First-principles data

ZnSe by PBEsol => volume 22.4 A^3/atom [experimental value: volume 22.76 Å³/atom (diffraction)]